First-principles data

CsRbCdZrO$_4$ (space group I$\bar{4}$) | optB88-vdW (remark: doubtful: the cell and its end members may not have kept one structure) | mixing enthalpy with respect to I$\bar{4}$ Rb$_2$CdZrO$_4$ and I$\bar{4}$ Cs$_2$CdZrO$_4$ 14.61 meV atom⁻¹
Si$_4$GeSn$_3$ (space group P$\bar{4}$3m) | hybrid DFT (HSE06) | calculated band gap 0.5 eV
Zr2Pd4HgAu (space group Cmmm) | hybrid DFT (HSE06) | longitudinal acoustic velocity (polycrystalline average) 4.570 km s⁻¹ | polycrystalline transverse sound velocity 2.343 km s⁻¹ | Debye temperature (elastic) 304.0 K
TiZrPtS$_6$ (space group P3m1) | r2SCAN+D3(BJ) (remark: without LO-TO splitting) | highest phonon wavenumber at q = 0 (without LO–TO splitting) 375 cm^-1
CuBTeSe (space group Cc) | DFT-PBEsol | mass density 6.200 g/cm^3 | mean NN distance 2.208 Å | lattice parameter along the a axis 7.703 Å | lattice constant b 7.703 Å | unit cell dimension c 6.280 Å | lattice parameter β (conventional cell) 126.1 degrees
TaNb$_2$Mn (space group Immm) | DFT-PBEsol | V/N 16 Å3/atom
CaLa$_2$Cd$_3$ (space group P4/mmm) | HISS | DOS near E$_F$ (about ±0.2 eV) 0.700 states/eV per atom
CuGaSe2 (space group P-4m2) | DFT-PBEsol | formation energy -0.4 eV/atom; vs expt.: CuGaSe2 (I-42d): formation enthalpy = -316.6 kJ/mol
Nb$_3$Ru$_6$MnFe$_2$ (space group Immm) | hybrid DFT (HSE06) | V/N 15 Å3/atom
Y$_2$GeBr$_2$ (space group C2/m) | HSE06+D3(BJ) | calculated band gap 0.4 eV
Lu2Ni2GeSi (space group P-6m2), on the lattice of La2Ni2GeSi | DFT-PBEsol | phonon-limited basal-plane resistivity at room temperature 35.35 μΩ·cm | EPC constant λ 0.948 | mean free path of electrons at room temperature 2.514 nm
Ti$_2$Ru$_3$PtAl$_2$ (space group P4/mmm) | PET-OMAD-S (machine-learned potential) | formation energy -0.9 eV/atom
MgCdZn$_2$Te$_4$ (space group Amm2) | DFT (LDA) | V/N 30 Å3/atom
Be$_2$Ge$_2$P$_3$As (space group C2) | DFT-PBEsol | hole effective mass (harmonic mean over directions) 0.242 m_0 | Voigt–Reuss–Hill shear modulus 62.33 GPa | Young's modulus (Voigt–Reuss–Hill average) 150.6 GPa | Voigt-Reuss-Hill Poisson ratio ν$_{VRH}$ 0.208 | longitudinal acoustic velocity (polycrystalline average) 6.617 km s⁻¹
MgZn$_3$S$_2$Se$_2$ (space group R3m) | DFT (r2SCAN) | V/N 18 Å3/atom
Ba₂Cu₂STeSe (space group Cm, No. 8), (001) biaxial strain, ε = +2% | TASK | calculated band gap 1.8 eV
GaAl2P2As (space group P3m1), +1.5% biaxial strain in the (0001) plane | DFT (r2SCAN) | lattice parameter along the a axis 3.972 Å | unit cell dimension c 9.515 Å | mass density 3.327 g/cm^3 | mean NN distance 2.388 Å | shortest As nearest-neighbour distance 2.440 Å | longest center-to-vertex distance in the As coordination polyhedron 2.454 Å
Rb$_2$Li$_2$PtO$_4$ (space group C2/m) | DFT (LDA) (remark: doubtful: it includes the strain energy of another functional's geometry) | formation energy -1.6 eV/atom
TiV (space group Pm-3m) | MACE-MPA-0 (machine-learned potential) (remark: not the ground state) | V/N 15 Å3/atom
Al$_7$As$_6$Sb (space group R3m) | r2SCAN+D3(BJ)-ATM (remark: doubtful: it includes the strain energy of another functional's geometry) | formation energy -0.5 eV/atom
Lu$_2$AsBi (space group R$\bar{3}$m), (0001)-plane biaxial strain: +2.4% | DFT (r2SCAN) (remark: doubtful) | lowest optical-branch frequency at the BZ center (negative for an imaginary mode) 80.75 cm^-1
Rb$_2$BaThSe$_4$ (space group P2/m) | optB86b-vdW | conduction-band effective mass 0.71 m_0
Ba$_2$Bi$_3$ (space group Immm), (001)-plane biaxial strain: +1% | MACE-MPA-0 (machine-learned potential) | V/N 40 Å3/atom; vs expt.: unstrained Ba2Bi3 (Immm): volume = 38.43 Å³/atom (293 K, diffraction)
ScIn2GaN4 (space group C2/m) | PET-OMat-S (machine-learned potential) | formation energy -0.3 eV/atom
GST124 (space group R3m), (0001)-plane biaxial strain: +2% | rVV10 (remark: without LO-TO splitting) | highest phonon wavenumber at q = 0 (without LO–TO splitting) 163 cm^-1; vs expt.: GeSb2Te4 (alloy, R-3m): highest zone-centre phonon = 172.5 cm⁻¹ (film, Raman scattering at 633 nm)
BeCdHgSe3 (space group Cm) | PET-OMAD-S+D3(BJ) (machine-learned potential) (remark: without LO-TO splitting) | highest phonon wavenumber at q = 0 (without LO–TO splitting) 501 cm^-1
hexagonal tungsten disilicide, under uniaxial strain of +1% in the [1$\bar{1}$00] direction | sX-LDA | calculated band gap 0.2 eV; vs expt.: WSi2 (hexagonal, P6222): band gap = 0.4 eV (film, resistivity vs temperature)
La$_2$CaAl (space group P4/mmm) | OFR2 | V/N 33 Å3/atom
Mg$_2$Be$_3$STe$_4$ (space group R3m) | PET-OMat-S (machine-learned potential) (remark: without LO-TO splitting) | highest phonon wavenumber at q = 0 (without LO–TO splitting) 580 cm^-1
LaCo2Si (space group R-3m) | HISS | V/N 17 Å3/atom
MgZnS$_2$ (space group I$\bar{4}$2d) | hybrid DFT (HSE06) | calculated band gap 3.9 eV
As2OSeS (space group P1), -2.4% biaxial strain in the (010) plane, other dimensions held | r2SCAN+D3(BJ) | mean NN distance 2.113 Å | shortest As nearest-neighbour distance 1.790 Å | longest center-to-vertex distance in the As coordination polyhedron 2.515 Å